First-principles data

At the DFT-HSE06 level, LuO$_3$Y (space group Pnma, #62) shows a calculated band gap of 6.11 eV.
According to HSE06+D3, Cl$_4$LiY (space group C2/m, #12) ([010] axis strained uniaxially by +2%) has a volume of 26.0 Å³ per atom.
According to DFT-r2SCAN, LuRhAu2 (space group P4/mmm) has a formation energy of -0.76 eV per atom.
According to DFT-PBEsol, In3Ge (space group I4/mmm) has a mean Fermi velocity of 10.83 10⁵ m/s, an elastic constant C11 of 38.27 GPa, an elastic constant C12 of 60.84 GPa, an elastic constant C13 of 55.39 GPa, an elastic constant C33 of 49.92 GPa and an elastic constant C44 of 11.46 GPa.
At the DFT-HSE06 level, CaSn$_2$Te$_3$ (space group P$\bar{3}$m1, #164) shows a lowest optical phonon at the zone centre (negative if imaginary) of 34.16 cm⁻¹.
According to DFT-HSE06, ordered AuGaSe$_{1.5}$Te$_{0.5}$ (space group C2, #5) has a volume of 26.0 Å³ per atom.
According to DFT-PBEsol, NaCa2TaO5 (space group Immm) has an electron effective mass of 1.57 electron masses.
At the MACE-MPA-0 (machine-learned potential) level, Mg$_3$Rh$_4$V (space group P4/mmm, #123) shows a shear modulus (Hill average) of 62.53 GPa, a Young's modulus (Hill average) of 162.5 GPa, an elastic constant C11 of 230.9 GPa, an elastic constant C12 of 79.15 GPa, an elastic constant C13 of 103.0 GPa and an elastic constant C33 of 184.6 GPa.
At the DFT (LDA) level, NiPt$_4$ (space group C2/m, #12) shows a density of states within about 0.4 eV of the Fermi level of 1.543 states/eV per atom, a spin polarisation near the Fermi level of -15.46 % and a largest spin moment on one atom of 0.609 μB.
Experimentally, CGaMn3 (Pm-3m) has a volume of 11.83 Å³/atom (diffraction). At the DFT-HSE06 level, CGaMn$_3$ (space group Pm$\bar{3}$m, #221) shows a volume of 14.3 Å³ per atom.
Measurements on Bi2Pt (Pa-3) find a volume of 25.08 Å³/atom (diffraction). According to PET-OMAD-S (machine-learned potential), Bi$_2$Pt (space group Fm$\bar{3}$m, #225) has a volume of 26.0 Å³ per atom.
At the rVV10 level, Br$_2$IIn (space group Cm, #8) shows a bulk modulus of 15 GPa.
According to DFT-HSE06, Al$_2$C$_2$Ca (space group P$\bar{3}$m1, #164) has a calculated smallest direct gap of 2.787 eV.
At the DFT-r2SCAN level, AsMg$_2$PSr (space group P$\bar{3}$m1, #164) (m/n superlattice, m = 2, n = 2) shows an electron effective mass of 0.41 electron masses.
According to DFT-HSE06, GeLi$_2$S$_2$Se$_2$Sr (space group C2, #5) has a formation energy of -1.32 eV per atom.
At the DFT-PBEsol level, AsBa$_4$BiO$_8$ (space group Cmmm, #65) shows a volume of 16.4 Å³ per atom.
At the DFT (LDA) level, Cs3H2F (space group Immm) (remark: doubtful: it includes the strain energy of another functional's geometry) shows a formation energy of -1.12 eV per atom.
At the HSE06+D3(BJ) level, vanadium(IV) sulfide (space group R$\bar{3}$m, #166) ((0001) plane strained biaxially by +1.6%) shows a density of states within about 0.2 eV of the Fermi level of 0.044 states/eV per atom, a spin polarisation near the Fermi level of -99.93 %, a largest spin moment on one atom of 1.096 μB, an energy relative to the unstrained cell of 11.24 meV/atom and a mean in-plane stress, positive in tension of -4.295 GPa.
At the DFT-HSE06 level, Mg$_4$O$_8$PbSi (space group P3m1, #156) shows a calculated band gap of 3.63 eV.
At the DFT-r2SCAN level, C$_3$OZr$_4$ (space group Cmmm, #65) (at the lattice parameters of Ti$_4$C$_3$O) shows a density of states within about 0.2 eV of the Fermi level of 0.193 states/eV per atom.
According to r2SCAN+D3(BJ), AlBiS$_6$Sb$_2$ (space group R3m, #160) has a formation energy of -0.54 eV per atom.
At the PET-OMAD-S+D3(BJ) (machine-learned potential) level, SiSSe (space group Ima2) (remark: doubtful: it relaxed to a cell whose proportions differ from the given one's by over 8%) shows a volume of 23.6 Å³ per atom.
At the DFT-PBEsol level, AlAuTa (space group P$\bar{6}$2m, #189) shows a lowest optical phonon at the zone centre (negative if imaginary) of 14.99 cm⁻¹.
According to DFT-PBEsol, Au$_4$BiSbSn$_2$ (space group I4/mmm, #139) (remark: without LO-TO splitting) has a highest zone-center phonon of 135 cm⁻¹.
According to PET-MAD-S 1.6 (machine-learned potential), InN$_3$Sc$_2$ (space group Immm, #71) ((010) plane strained biaxially by +1.6%) has an energy relative to the unstrained cell of 6.699 meV/atom and a mean in-plane stress, positive in tension of 5.451 GPa.
At the PET-OMat-S (machine-learned potential) level, ordered Sn$_{0.25}$Ge$_{0.75}$S$_{0.5}$Se$_{0.5}$ (space group R3m, #160) shows a shear modulus (Hill average) of 19.37 GPa, a Young's modulus (Hill average) of 48.88 GPa, an elastic constant C11 of 77.28 GPa, an elastic constant C12 of 21.77 GPa, an elastic constant C13 of 26.10 GPa and an elastic constant C33 of 32.44 GPa.
According to PET-OMat-S (machine-learned potential), As$_2$B$_3$Sb (space group P3m1, #156) has a volume of 15.5 Å³ per atom.
When CsCN (Pm-3m) is measured, the formation enthalpy is -27 kcal/mol, or -0.39 eV/atom (298 K). According to optB88-vdW, caesium cyanide (space group Pmmn, #59) has a formation energy of -0.42 eV per atom.
According to DFT (LDA), ordered MoS$_{0.5}$SeTe$_{0.5}$ (space group Pm, #6) ((001) plane strained biaxially by +1%) has a calculated smallest direct gap of 1.321 eV.
According to optB88-vdW, B$_2$PSb (space group R3m, #160) (uniaxially strained by +2% along [11$\bar{2}$0], zero transverse strain) has a calculated smallest direct gap of 0.733 eV.
At the DFT-HSE06 level, Al$_3$Nb$_2$V (space group C2/m, #12) shows a calculated band gap of 0.00 eV.
According to PET-OMAD-S (machine-learned potential), barium carbodiimide (space group R$\bar{3}$m, #166) has a volume of 20.0 Å³ per atom.